{"compound": "rock-salt CdS", "space_group": "Fm-3m", "system": "+3% uniaxial strain along [001]", "method": "PBEsol", "strain energy [meV per atom]": 5.547, "stress along the uniaxial loading direction (positive for tension) [GPa]": 2.840}
{"compound": "NaBC", "space_group": "P63/mmc", "system": "-1.5% biaxial strain in the (0001) plane", "method": "r²SCAN", "mean atomic volume [Å³/atom]": 9.2}
{"compound": "Bi3SbO2Te4", "space_group": "Cm", "system": "on the lattice of Bi3SbO2Se4", "method": "WC", "calculated band gap E_g [eV]": 0.41}
{"compound": "L12 TiNi3", "space_group": "Pm-3m", "method": "HSE06", "mean atomic volume [Å³/atom]": 11.3, "experiment": "TiNi3 (P63/mmc): volume = 11.67 Å³/atom (diffraction)"}
{"compound": "MgZnO2", "space_group": "Cmmm", "system": "+1% biaxial strain in the (001) plane, other dimensions held", "method": "PET-MAD-S 1.6 (machine-learned potential)", "strain energy [meV per atom]": 1.806, "average in-plane normal stress (+ tensile, − compressive) [GPa]": 2.310}
{"compound": "La2PtPdP2", "space_group": "P-6m2", "system": "+1% biaxial strain in the (0001) plane", "method": "r²SCAN", "lattice strain Δd/d_0 of the (0001) planes [%]": -0.874}
{"compound": "K2GeCl6", "space_group": "I4/m", "method": "PBEsol", "C33 [GPa]": 18.07, "C44 [GPa]": 5.13, "Poisson's ratio from the Hill-averaged bulk and shear moduli": 0.331, "longitudinal sound velocity v_l (polycrystalline) [km s⁻¹]": 2.845, "polycrystalline transverse sound velocity [km s⁻¹]": 1.431, "elastic-constant Debye temperature T_D [K]": 162.0}
{"compound": "zinc-blende SiGe", "system": "+2.25% uniaxial strain along [110]", "method": "HSE06", "calculated E_g^dir [eV]": 2.288}
{"compound": "LaCu2InO4", "space_group": "P-3m1", "system": "+3% biaxial strain in the (0001) plane", "method": "r²SCAN", "remark": "without LO-TO splitting", "maximum zone-center phonon frequency (no LO-TO splitting) [cm⁻¹]": 705}
{"compound": "Rb2KTeH", "space_group": "P4/mmm", "method": "PBEsol", "directionally averaged hole effective mass (harmonic mean) [m_0]": 0.717, "Hill shear modulus [GPa]": 11.21, "Young's modulus (Voigt–Reuss–Hill average) [GPa]": 27.05, "C11 [GPa]": 34.66, "C12 [GPa]": 3.52}
{"compound": "Kr", "space_group": "Pm-3n", "system": "at 1.5 GPa", "method": "HSE06+D3", "calculated E_g^dir [eV]": 8.428, "experiment": "Kr (solid, Fm-3m) at ambient pressure: band gap = 11.7 eV"}
{"compound": "hexagonal Gd2O3", "space_group": "P-3m1", "system": "-3.6% biaxial strain in the (10-10) plane", "method": "rigid-ion Morse (force field)", "mean atomic volume [Å³/atom]": 14.9, "experiment": "unstrained Gd2O3 (Ia-3): volume = 15.70 Å³/atom (diffraction)"}
{"compound": "In2AsBi", "space_group": "I-42d", "method": "PBEsol", "bulk modulus B_0 [GPa]": 44}
{"compound": "Zn2WMoN4", "space_group": "P-6m2", "method": "MACE-MPA-0 (machine-learned potential)", "mean atomic volume [Å³/atom]": 10.2}
{"compound": "Ba6Te2S3Se", "space_group": "C2", "method": "PET-OMat-S (machine-learned potential)", "mean atomic volume [Å³/atom]": 37.8}
{"compound": "LiCrO2", "space_group": "P2/c", "method": "PBEsol", "net spin moment [Bohr magnetons per atom]": 0.00}
{"compound": "Pd2AsTe", "space_group": "P-6m2", "method": "HISS", "calculated band gap E_g [eV]": 0.00}
{"compound": "ZrNiAl", "space_group": "P63/mmc", "method": "r2SCAN+rVV10", "formation energy per atom [eV per atom]": -0.58}
{"compound": "BaSr2CaSe2S2", "space_group": "P2/m", "method": "r²SCAN", "directionally averaged hole effective mass (harmonic mean) [m_0]": 0.507, "Γ-point frequency of the computational cell's topmost phonon branch [cm⁻¹]": 226.4, "mixing enthalpy with respect to P2/m BaSr2CaSe4 and P2/m BaSr2CaS4 [meV per atom]": 23.52}
{"compound": "Ga2Te3", "space_group": "Cc", "method": "OFR2", "mean atomic volume [Å³/atom]": 30.6}
{"compound": "Sr2AuO4", "space_group": "I4/mmm", "method": "r²SCAN", "remark": "without LO-TO splitting", "maximum zone-center phonon frequency (no LO-TO splitting) [cm⁻¹]": 651}
{"compound": "TiAlAg2", "space_group": "Cmcm", "method": "r²SCAN", "electronic density of states near the Fermi level (within about 0.4 eV) [states/eV per atom]": 0.704, "Γ-point frequency of the computational cell's topmost phonon branch [cm⁻¹]": 286.6}
{"compound": "B3PAsSb", "space_group": "P3m1", "method": "PBEsol", "mean atomic volume [Å³/atom]": 14.3}
{"compound": "FrInSe2", "space_group": "R-3m", "method": "MS0", "electron effective mass [m_0]": 0.14}